Calculated properties

* ScTiAg [#129]: r²SCAN+SOC average volume per atom 19 A^3/atom
* PbSi3C6 [#8], at 10 GPa: GFN1-xTB (tight binding) average volume per atom 11 A^3/atom
* K2AuBr2Cl2 [#65], -0.5% biaxial strain in the (001) plane: optB86b-vdW average volume per atom 30 A^3/atom
* Zn2SnSiAs4 [I-4]: r²SCAN-L average volume per atom 24 A^3/atom
* InGa5P6 [#156]: DFT-r2SCAN average volume per atom 21 A^3/atom
* Na2SrGeI6 [R3]: PET-OMat-S (machine-learned potential) average volume per atom 41 A^3/atom
* Al5P2Sb3 [Imm2]: PET-MAD-S 1.6 (machine-learned potential) average volume per atom 26 A^3/atom
* Sn2PbSiO8 [#12]: DFT-PBEsol average volume per atom 11 A^3/atom
* NbNi5 [#65]: r²SCAN+rVV10 average volume per atom 11 A^3/atom
* Li3H3I2ClBr3 [Cm]: DFT-r2SCAN average volume per atom 26 A^3/atom
* Ga2AlNAs2 [I-4m2], at 2.5 GPa: SOGGA11 average volume per atom 18 A^3/atom
* Au7Si [#225]: MACE-MPA-0 (machine-learned potential) average volume per atom 18 A^3/atom
* SnGe2Sb2Te6 [#160], at 2 GPa: rVV10 average volume per atom 31 A^3/atom
* ZnSiAs2 [#160]: HSE12 average volume per atom 22 A^3/atom
* ScAlO3 [#221]: MS2 average volume per atom 9 A^3/atom [observed: ScAlO3 (Pnma): volume = 9.30 Å³/atom (293 K, diffraction)]
* KYSTe [#160]: PET-MAD-S 1.6 (machine-learned potential) average volume per atom 30 A^3/atom